Calculated properties

- VNi2Pd (P4/mmm): DFT (LDA) D(E) averaged from about 0.4 eV below to about 0.4 eV above E_F 1.157 states/eV per atom, spin polarization near E_F 56.17 %, maximum local spin moment 0.967 Bohr magnetons
- InAl₃P₃As (Pmm2, #25): DFT-PBEsol mean atomic volume 22 Å3/atom
- CaZnAsH (R3̄m, #166): N12 electron effective mass 0.44 m_0
- AgHfPO₅ (C2/c, #15): GW (G0W0 from r2SCAN) theoretical energy gap 5.1 eV
- SrSnSe₂ (Cm, #8): DFT (r2SCAN) E_f -1.4 eV atom⁻¹
- WNi₃ (Pm3̄n, #223): hybrid DFT (HSE06) E_f 0.1 eV atom⁻¹
- Heusler-type Mn₃Si, uniaxial strain ∥ [001]: -2.4%: hybrid DFT (HSE06) net spin moment 0.8 μB/atom
- Hg₂Zn₂Se₃Te (Cm, #8), (001)-plane biaxial strain: +2.4%, cell clamped out of plane: PET-MAD-S 1.6 (machine-learned potential) (remark: without LO-TO splitting) ω_max(Γ) 194 cm-1
- Li₂SrO₂ (P3̄m1, #164): SevenNet-l3i5 (machine-learned potential) mean atomic volume 12 Å3/atom
- Bi₄As₂Se₃ (P3̄m1, #164): SevenNet-l3i5+D3(BJ) (machine-learned potential) Hill shear modulus 21.76 GPa, Young's modulus (Voigt–Reuss–Hill average) 57.17 GPa, C11 84.84 GPa, C12 34.15 GPa, C13 40.50 GPa, C33 63.47 GPa
- Ti2IrN (R-3m): rev-vdW-DF2 (remark: doubtful: it includes the strain energy of another functional's geometry) E_f -1.3 eV atom⁻¹
- InGa2AlSb2As2 (Cm), -1% uniaxial strain along [001]: hybrid DFT (HSE06) length of lattice vector a 14.07 Å, lattice parameter b 4.276 Å, cell length c 7.317 Å, mass density 5.165 g/cc, avg. NN distance r_NN 2.530 Å, min. Al–1NN distance 2.479 Å
- CuInS2 (P3m1): DFT-PBEsol (remark: doubtful) κ_L along the c axis at 300 K 4.211 W/m-K [observed: CuInS2 (chalcopyrite, I-42d): thermal conductivity 0.037 W/(cm K)]
- Sr₂Au (Pnnm, #58): DFT (r2SCAN) lowest zone-center optical phonon frequency (negative if imaginary) 36.81 cm-1
- NaCdIrH₆ (F4̄3m, #216), pressurized to 7.5 GPa: r2SCAN+SOC mean atomic volume 8 Å3/atom
- NiAl (P2₁3, #198): hybrid DFT (HSE06) mean atomic volume 12 Å3/atom [observed: NiAl (Pm-3m): volume 11.96 Å³/atom (diffraction)]
- Rb₃AuSeS (R3c, #161): DFT-PBEsol lowest zone-center optical phonon frequency (negative if imaginary) 45.77 cm-1, mean electronic dielectric constant ε_∞ 3.670, direction-averaged n(0) 1.916, birefringence (n_e − n_o) 0.329
- Sn3Si2Ge (Imm2): MVS hole eff. mass (directional harmonic avg.) 0.167 m_0
- Ga₂GeSe (I4̄2d, #122), pressurized to 6 GPa: DFT (r2SCAN) (remark: without LO-TO splitting) ω_max(Γ) 323 cm-1
- Sr6Ir3Zn2Cd (Cm): SCAN+rVV10 (remark: doubtful: it includes the strain energy of another functional's geometry) alloy formation enthalpy from the R3m parent compounds Sr₂IrZn and Sr₂IrCd 0.339 meV per atom
- CdZn₄S₃Te₂ (R3m, #160), biaxially strained by +1.5% in the (112̄0) plane: PET-OMAD-S (machine-learned potential) mean atomic volume 24 Å3/atom
- ordered Ta₁.₅Nb₀.₅W (P4/mmm, #123): SevenNet-0 (machine-learned potential) bulk modulus B 239 GPa
- CrRu₂Ga (Fm3̄m, #225): DFT-PBEsol net spin moment 0.3 μB/atom
- Cu₂In (Cmcm, #63): DFT (r2SCAN) (remark: doubtful) total-energy difference E − E_Fd3̄m 46.27 meV per atom
- In₂Si₂S₃O₃ (P1, #1): HLE16 hole eff. mass (directional harmonic avg.) 1.369 m_0
- alpha-Sn (Fd3̄m, #227), biaxially strained by +3% in the (001) plane: GFN1-xTB (tight binding) strain energy per atom 11.07 meV per atom, avg. in-plane stress (+ = tension) 1.679 GPa
- La4Cu3Ge (Pmm2), +0.8% biaxial strain in the (001) plane: DFT-PBEsol (remark: without LO-TO splitting) ω_max(Γ) 178 cm-1
- Pd3PtGe4 (Pm): DFT-PBEsol E_f -0.5 eV atom⁻¹
- FeMoAl (P3̄m1, #164): MACE-MPA-0 (machine-learned potential) (remark: not the ground state) Hill shear modulus 55.71 GPa, Young's modulus (Voigt–Reuss–Hill average) 152.0 GPa, C11 311.7 GPa, C12 170.0 GPa, C13 110.5 GPa, C33 285.7 GPa
- Ca6PtAg (Amm2), +2.25% uniaxial strain along [010], other dimensions held: DFT-PBEsol lowest zone-center optical phonon frequency (negative if imaginary) 55.58 cm-1
- RhAu₂Zn₄ (I4/mmm, #139): LAK (remark: doubtful: it includes the strain energy of another functional's geometry) E_f -0.3 eV atom⁻¹
- CaSn2Br6 (R-3m): r2SCAN+rVV10 (remark: without LO-TO splitting) ω_max(Γ) 234 cm-1